First-principles data

Task: estimate the DFT-PBE result for MgCNi3 (Pm-3m) (at 9 GPa).
Answer: lattice constant a 3.761 Å, density 6.632 g/cm³, mean distance to the nearest neighbour 2.036 Å, shortest distance from Ni to its first shell of neighbours 1.880 Å, longest distance from Ni to its first shell of neighbours 1.880 Å and change in volume -4.565 %
When MgCNi3 (cubic antiperovskite, Pm-3m) at ambient pressure is measured, a = 3.806 Å (powder).

Task: estimate the DFT-PBE result for Sn<sub>4</sub>GeSi<sub>3</sub> (Pm) ([010] axis strained uniaxially by -2%).
Answer: lattice constant a 7.515 Å, lattice constant b 4.203 Å, lattice constant c 7.562 Å, density 4.668 g/cm³, mean distance to the nearest neighbour 2.561 Å and shortest distance from Si to its first shell of neighbours 2.441 Å

Task: estimate the DFT-PBEsol result for Ni<sub>6</sub>FeMn (P4/mmm) (under biaxial strain of -2% in the (001) plane).
Answer: lattice constant a 3.429 Å, lattice constant c 7.157 Å, density 9.136 g/cm³, mean distance to the nearest neighbour 2.425 Å, shortest distance from Ni to its first shell of neighbours 2.425 Å and longest distance from Ni to its first shell of neighbours 2.496 Å

Task: estimate the DFT-PBE result for Nd2Co2Zn3Sn (Cmcm).
Answer: lattice constant a 4.362 Å, lattice constant b 16.00 Å and lattice constant c 9.070 Å